[PBEsol] CrVAs₂ (Pmc2₁), P-for-As substitution (next to 2 As, 2 Cr and 4 V), 25% P substitution (remark: doubtful: the average over energy may be far from the value at the Fermi level itself, and can even change the other way): density of states within about 0.4 eV of the Fermi level = 0.773 states/eV per atom
[revPBE] ScMg₃ (Pm-3m), (111) surface, 10.3 Å thick film: density of states within about 0.2 eV of the Fermi level = 0.949 states/eV per atom
[r2SCAN+D3(BJ)] ordered GaTe₀.₅Se₀.₅ (P6₃mc), 2D form, 1-layer-thick film: mean distance to the nearest neighbour = 2.497 Å, height between the outermost atoms = 4.845 Å, lattice constant a = 3.916 Å
[PBE] InAl₂Sc₉N₁₂ (C2/m) (remark: doubtful: it includes the strain energy of another functional's geometry): formation energy = -1.8 eV/atom
[LDA] ordered Sn₀.₂₅Si₀.₂₅Ge₀.₅ (R3m), neutral Ge-on-Si antisite (site 1 of 2), 32-atom supercell, referenced to the pure elements: formation energy = -0.1 eV
[BLYP] ordered Cs₀.₇₅Rb₀.₂₅F (Pm-3m), Ba-for-Rb substitution, 1-in-4 replacement (remark: doubtful: it includes the strain energy of another functional's geometry): substitution energy = 0.1 eV
[r2SCAN] Sr2Sc2CAs2 (P-6m2), neutral Sr vacancy, 28-atom cell: density of states within about 0.4 eV of the Fermi level = 0.316 states/eV per atom
[PBEsol] FeTi, film with its surfaces parallel to the (110) planes, approximately 8 Å thick: work function = 4.6 eV
[LDA] hexagonal lanthana (P-3m1), (0001) surface, 12.1 Å thick film: theoretical band gap = 4.0 eV [observed: bulk La2O3 (P-3m1): band gap = 5.5 eV]
[PBE+D3(BJ)] Mo4S3Se2Te3 (P3m1): lattice constant a = 3.306 Å, lattice constant c = 25.54 Å
[HSE06@PBE] PbCdBr4 (P2/m): theoretical widest gap near the Fermi level = 3.543 eV, theoretical gap between filled and empty levels = 3.543 eV
[PBE] RuTiSr₂O₆ (P4/mmm): lattice constant a = 3.931 Å, lattice constant c = 7.948 Å, density = 5.680 g/cm³, mean distance to the nearest neighbour = 2.123 Å, mean distance from Sr to its 12 nearest neighbours = 2.790 Å
[LDA] ordered Si₀.₅Ge₀.₅ (C2/m), neutral missing Si atom (site 2 of 3), 36-site supercell: theoretical gap between filled and empty levels = 0.000 eV
[PBE] Ti3WC2 (Ima2), neutral Ti vacancy (site 2 of 2), 24-atom cell, from the pure elements: formation energy = 3.9 eV
[r2SCAN] monoclinic KO₃Cl (P2₁/m), (010) surface, 5.6 Å thick film: ionization potential = 7.2 eV
[HSE06] Sb₂Te₃ (antimony(III) telluride) (R-3m), 2D form, 1-layer-thick film: electron affinity = 4.1 eV
[r2SCANh] Ti2Pt2GeSi (R3m), (11-20) surface, 4.2 Å film (remark: doubtful: the step to a band edge, which was taken from another method's bands, may not hold here): theoretical band gap = 0.5 eV
[r2SCAN] In2Al2AsSb3 (Pmm2), Ti substituting for In (next to 2 As and 2 Sb), 1 in 8 (remark: doubtful: it includes the strain energy of another functional's geometry): substitution energy = 0.5 eV
[rev-vdW-DF2] Cu (Fm-3m), (311) surface, 14.0 Å film: work function = 4.7 eV [observed: work function = 4.42 eV ((311) face)]
[PBE+D3(BJ)] Sn₃S₄Se₂ (Cm), 2D form, 1-layer-thick film (remark: doubtful): ionization potential = 6.3 eV
[PBE] Cu₂OSe (P-4m2), F-for-O substitution, 12.5% F substitution: density of states within about 0.4 eV of the Fermi level = 0.421 states/eV per atom
[PBE] GaLi₂PTe (P4/mmm), (110) surface, 10.2 Å thick film: mean distance to the nearest neighbour = 2.541 Å, distance between the film's outermost nuclei = 7.877 Å, shortest distance between two atoms = 2.393 Å
[HSE06+D3(BJ)-ATM] beta-germanium nitride (P6₃/m): theoretical band gap = 3.7 eV
[optB86b-vdW] Ti₅W₃Si₆Ge₂ (Pmm2) (remark: doubtful: it includes the strain energy of another functional's geometry): formation energy = -0.3 eV/atom
[PBEsol] WS₂ (tungsten disulfide), 2D form: ionization potential = 5.7 eV
[PBE] β-silicon nitride, (0001) surface, 7.3 Å thick film (remark: doubtful: it includes the strain energy of another functional's geometry): surface energy = 2.7 J/m2 [observed: Si3N4 (phase not stated): mean surface energy = 1.8 J/m² (clean powder)]
[r2SCAN] MnP-type platinum silicide, Al-for-Si substitution, 25% Al substitution: density of states within about 0.4 eV of the Fermi level = 0.192 states/eV per atom
[PBE+D3(BJ)] SnTi₂ZrS₈ (Pm): mean spacing of the layers = 5.655 Å
[optB86b-vdW] zinc-blende BeSe (F-43m), neutral Li interstitial, 54-atom cell: theoretical widest gap near the Fermi level = 2.620 eV, theoretical gap between filled and empty levels = 0.000 eV [observed: undoped BeSe (adamantine, F-43m): band gap = 4.3 eV (300 K)]
[PBEsol] AlTaCSi (R3m), (11-20) surface, 7.6 Å film: density of states within about 0.2 eV of the Fermi level = 0.228 states/eV per atom
[r2SCAN+D3(BJ)-ATM] In2SeS (P3m1): elastic constant C44 = 8.96 GPa
[PBE] ordered In₀.₅Al₀.₅Sb (R3m), neutral Al-on-In antisite, 28-site supercell: theoretical widest gap near the Fermi level = 0.583 eV, theoretical gap between filled and empty levels = 0.583 eV